Simulation summary

* Sc2TiZnN (space group P4/mmm), under uniaxial strain of -4.5% in the [001] direction: MS-B86bl cell volume per atom 15.7 Å³/atom
* RhNi6Au (space group P4/mmm): DFT (PBEsol) cell volume per atom 11.7 Å³/atom
* Ge7C (space group Pmm2): GFN1-xTB (tight binding) cell volume per atom 21.1 Å³/atom
* ScZrNO2 (space group I212121), at p = 8 GPa: PET-OMat-S (machine-learned potential) cell volume per atom 12.2 Å³/atom
* Nb7Co6 mu phase, under uniaxial strain of +1% in the [1-100] direction: PET-OMAD-S (machine-learned potential) cell volume per atom 13.9 Å³/atom
* MnPd8 (space group I4/mmm), -0.5% biaxial strain in the (110) plane: DFT (PBEsol) cell volume per atom 14.4 Å³/atom
* MgCd3O4 (space group Cmmm), P2/m order: HSE06 hybrid DFT cell volume per atom 12.2 Å³/atom
* ZrMnRh2 (space group P4/mmm): SevenNet-l3i5 (machine-learned potential) cell volume per atom 15.9 Å³/atom
* Li4FeN2 (space group Immm): DFT-LDA (remark: doubtful: this method may have relaxed the cell to another structure than the given one) cell volume per atom 11.0 Å³/atom
* Ti2BiAs (space group R-3m): DFT (PBEsol) cell volume per atom 19.6 Å³/atom
* Zr3PdSi3 (space group C2/m): DFT (PBEsol) cell volume per atom 16.9 Å³/atom
* Ba2IrAl (space group R3m): HISS cell volume per atom 37.2 Å³/atom
* Mg3ZnSTe3 (space group R3m): PET-OMat-S (machine-learned potential) cell volume per atom 30.2 Å³/atom
* Cs3InF6 (space group Fm-3m): r2SCAN meta-GGA cell volume per atom 23.0 Å³/atom
* Sr2LuInTe4 (space group P2/m), at p = 1 GPa: DFT (PBEsol) cell volume per atom 32.3 Å³/atom
* BaMn2Ge2 (space group I4/mmm): DFT (PBEsol) cell volume per atom 20.2 Å³/atom
* Ba5V5O14 (space group P-3m1), +1% isotropic strain within the (0001) plane: PET-OMat-S (machine-learned potential) cell volume per atom 15.4 Å³/atom
* Ag2InBi3 (space group Amm2): PET-OMat-S (machine-learned potential) (remark: doubtful: it relaxed to a cell whose proportions differ from the given one's by over 8%) cell volume per atom 27.4 Å³/atom
* Ru6CoCu (space group Pm-3): DFT (PBEsol) cell volume per atom 13.1 Å³/atom
* Au9In4 (space group P-43m), +1.5% biaxial strain in the (001) plane: r2SCAN meta-GGA cell volume per atom 19.1 Å³/atom; vs experimental value: unstrained Au9In4 (P-43m): volume = 18.34 Å³/atom (diffraction)
* Sr4CaCu (space group P4/mmm): PET-OMAD-S (machine-learned potential) cell volume per atom 40.3 Å³/atom
* ordered Sn0.6Si0.4 (space group R-3m): DFT (PBEsol) cell volume per atom 28.4 Å³/atom
* SrMnNiGe2 (space group C2): PET-OMat-S (machine-learned potential) cell volume per atom 18.6 Å³/atom
* SnAu2InBi (space group P3m1): MACE-MPA-0 (machine-learned potential) cell volume per atom 29.2 Å³/atom